vdW-DF run on IrRu [#166] finished: cell volume per atom = 14.6 Å3/atom
PBEsol run on Cu2AgSb [#216] finished: cell volume per atom = 16.2 Å3/atom
PET-OMAD-S (machine-learned potential) run on titanium monosilicide [#65], biaxially strained by -3% in the (001) plane finished: cell volume per atom = 13.5 Å3/atom
PBE run on gold [#229] finished: cell volume per atom = 18.0 Å3/atom; vs experimental value: Au (Fm-3m): volume 16.96 Å³/atom (diffraction)
PET-OMat-S (machine-learned potential) run on HfSnSe4 [P-4m2] finished: cell volume per atom = 25.7 Å3/atom
PET-OMat-S (machine-learned potential) run on Al5Ni3CoRu [#38], uniaxial strain ∥ [010]: -3% finished: cell volume per atom = 12.2 Å3/atom
PBE run on MgBNi3 [Pm-3m] finished: cell volume per atom = 11.6 Å3/atom
PBE run on manganous sulfide [#119], biaxially strained by -1% in the (001) plane finished: cell volume per atom = 20.5 Å3/atom; vs experimental value: unstrained MnS (F-43m): volume 21.95 Å³/atom (diffraction)
PBEsol run on barium monosulfide [#194] finished: cell volume per atom = 31.8 Å3/atom; vs experimental value: BaS (Fm-3m): volume 32.58 Å³/atom (diffraction)
PET-OMAD-S+D3(BJ) (machine-learned potential) run on GaSc4Y2N7 [#107] finished: cell volume per atom = 11.7 Å3/atom
PET-OMat-S (machine-learned potential) run on PbGe3 [Cmcm] finished: cell volume per atom = 28.5 Å3/atom
PBE run on PbGe7 [#156], uniaxial strain ∥ [1-100]: +2.4% finished: cell volume per atom = 26.5 Å3/atom